Simulation summary

hafnium titanate (HfTiO$_{4}$) (P2/c), (010) surface plane, 11.2 Å film / MACE-MPA-0+D3(BJ) (machine-learned potential) (remark: doubtful: this method may have relaxed the cell to another structure than the given one) / E$_{surf}$ 0.8 J m-2
Al$_{2}$PAs (R3m), neutral vacancy on the phosphorus sublattice, 28-atom cell, from the pure elements / PBE+D3(BJ) (remark: doubtful: it includes the strain energy of another functional's geometry) / E$_{f}$ 4.5 eV
CdHgSe2 (R3m), neutral Se-on-Hg antisite, 28-atom cell, from the pure elements / GGA-PBE / E$_{f}$ 1.6 eV
Mg2In3AlO8 (R-3m), neutral In-on-Mg antisite, 28-atom cell, from the pure elements / WC (remark: doubtful: it includes the strain energy of another functional's geometry) / E$_{f}$ 3.7 eV
monoclinic InSe (C2/m) / PBE+D3 / hole effective mass (harmonic mean over directions) 0.286 m_0; vs measured: InSe (hexagonal): hole mass = 0.5 m_e (in the basal plane)
W$_{3}$S$_{5}$Se (Cm), two-dimensional (2D) nanosheet, 2 layers / HSE06@PBE / computed minimum direct energy gap 2.024 eV
silver copper sulfide AgCuS$_{2}$ (P2$_{1}$/c), (010) surface plane, 4.7 Å film / PET-OMat-S (machine-learned potential) / E$_{surf}$ 0.3 J m-2
hafnium titanium nitride HfTi$_{2}$N$_{3}$ (I4/mmm), (110) surface plane, 4.3 Å film / WC (remark: doubtful: it includes the strain energy of another functional's geometry) / E$_{surf}$ 1.7 J m-2
rhombohedral GeSe (R3m), sheet, 2 layers / GGA-PBE (remark: doubtful) / ionization potential (IP) 4.5 eV; vs measured: GeSe (orthorhombic (GeS-type, Pnma)): ionisation energy = 5.47 eV (photoemission)
Heusler AlRu$_{2}$Nb(110) surface, 8.7 Å film / r2SCAN+rVV10 (remark: doubtful: it includes the strain energy of another functional's geometry) / E$_{surf}$ 3.1 J m-2
rock salt zirconium(III) nitride (Fm$\bar{3}$m) / r2SCAN meta-GGA / electronic DOS in a window of about ±0.4 eV centered on the Fermi energy 0.321 states/eV per atom
copper zinc germanide Cu$_{6}$ZnGe (P$\bar{6}$m2), neutral vacancy on the copper sublattice (site 1 of 2), 24-atom cell / GGA-PBEsol / electronic DOS in a window of about ±0.4 eV centered on the Fermi energy 0.310 states/eV per atom
aluminium arsenide (AlAs), (110)-oriented film, about 8 Å thick, with Sb for the outermost As / rVV10 / electron affinity (EA) 4.3 eV
BaFe2Al9 (P6/mmm), Co substituting for Fe, 1 in 4 / GGA-PBEsol (remark: doubtful: it includes the strain energy of another functional's geometry) / substitutional energy -0.7 eV
calcium dicarbide-II(010) surface, 8.2 Å film / revTPSS / electron affinity (EA) 3.1 eV
3C-SiC (F-43m) / MACE-MPA-0 (machine-learned potential) / frequency of the highest optical mode at Γ in the computed cell 813.7 cm-1
PbGeCSi(11$\bar{2}$0) surface (R3m), 7.6 Å film / GGA-PBEsol (remark: doubtful) / electronic DOS in a window of about ±0.2 eV centered on the Fermi energy 0.161 states/eV per atom
GeSi$_{2}$C$_{3}$ (P3m1) / PBE0 / computed largest energy gap near the Fermi level 3.544 eV / computed ε(lowest unoccupied) − ε(highest occupied) 3.544 eV
diarsenic triselenide (As$_{2}$Se$_{3}$) (P2$_{1}$/c), two-dimensional (2D) nanosheet, 2 layers / PBE+D4 / ionization potential (IP) 5.1 eV
ZB gallium monoarsenide / r2SCAN meta-GGA (remark: doubtful: it includes the strain energy of another functional's geometry) / heat of formation -0.5 eV/atom; vs measured: formation enthalpy = -74 kJ/mol (zincblende)
ZrWN2 (P-6m2), (11-20) surface, 7.3 Å film / GGA-PBEsol / E$_{vac}$ − E$_{F}$ 2.9 eV
Ni3Al4 (R-3m), Au substituting for Ni (next to 3 Al and 9 Ni), 8.33% Au / GGA-PBEsol / lattice parameter along the a axis 2.758 Å / c-axis lattice parameter 42.36 Å / average distance from the dopant site to its 12 nearest neighbors 2.667 Å / relative change in volume per atom 2.161 %
TaWS2Se2 (P3m1), Br substituting for Se (next to 3 W), 1 in 8 / DFT-LDA (remark: doubtful: it includes the strain energy of another functional's geometry) / substitutional energy 0.1 eV
NbMo3N4 (P-6m2), neutral Mo vacancy (site 2 of 2), 32-atom cell / GGA-PBEsol / average outward movement of the atoms coordinating the defect site 0.023 Å / largest displacement of a host atom 0.096 Å